DFT results

Q: What does DFT (PBE) give for CaCd2ZnO4 in Pm, no. 6?
A: The density ρ is 5.137 g/cm³, the mean distance to the closest neighbouring atom is 2.112 Å, the length of lattice vector a is 5.670 Å, the length of lattice vector b is 3.606 Å, the lattice parameter c is 6.234 Å and the lattice parameter β (conventional cell) is 90.47 °.

Q: What does DFT (PBE) give for PtAgCu2 in P4/mmm, no. 123?
A: The mean atomic volume is 14.3 A^3/atom.

Task: estimate the PBE0 result for CdZn3Te4 in P3m1, no. 156 (uniaxial strain ε = +1% along [0001]).
Answer: calculated bandgap energy 2.28 eV

Q: What does DFT (PBE) give for PbCaFeTaO6 in F-43m (at 3 GPa)?
A: The mean atomic volume is 11.8 A^3/atom.

Task: estimate the r2SCAN meta-GGA result for CSi3 in P-4m2 (+4.5% shear strain between [100] and [001]) (remark: doubtful: it includes the strain energy of another functional's geometry).
Answer: elastic strain energy 11.60 meV/atom

As measured, unstrained CsI (Pm-3m) has a band gap of 6.2 eV.
Q: What does HSE06@PBE give for cesium iodide (CsI) in Fm-3m, no. 225 (under biaxial strain of +3% in the (111) plane)?
A: The calculated lowest direct band-gap energy E_dir is 4.832 eV.

Task: estimate the HSE06@PBE result for Al2SeS in P3m1, no. 156.
Answer: calculated lowest direct band-gap energy E_dir 3.122 eV

When SrCl2 (Fm-3m) is measured, the formation enthalpy is -828.9 kJ/mol (cubic, 298 K).
Task: estimate the MS2 result for fluorite-type strontium chloride in Fm-3m, no. 225 (relaxed from the Pbcn phase).
Answer: formation energy from the elements -2.65 eV per atom

Task: estimate the MACE-MPA-0+D3(BJ) (machine-learned potential) result for Ba2TiSnO6 in P4/mmm, no. 123 (under biaxial strain of -1.5% in the (001) plane).
Answer: mean atomic volume 13.3 A^3/atom

In experiments on LuPO4 (I41/amd) at ambient pressure, a = 6.79, c = 5.956 Å (298 K, diffraction) and the density is 6.53 g/cm³.
Task: estimate the DFT (PBEsol) result for zircon-type lutetium phosphate in I4_1/amd, no. 141 (external pressure of 5 GPa).
Answer: length of lattice vector a 6.713 Å, lattice parameter c 5.917 Å, density ρ 6.723 g/cm³, mean distance to the closest neighbouring atom 1.653 Å, minimum first-shell coordination distance d_min of O 1.541 Å and maximum distance from O to its first-shell neighbors 1.541 Å

Q: What does PBE+rVV10L give for Si2GeSn in P3m1, no. 156 (under biaxial strain of +1.6% in the (11-20) plane)?
A: The density of states N(E) averaged over approximately EF ± 0.2 eV is 0.206 states/eV per atom.

Q: What does DFT (PBEsol) give for AlGa3SbP3 in R3m, no. 160 (cell parameters taken from AlGa3AsP3)?
A: The average electron effective mass is 0.20 m_e.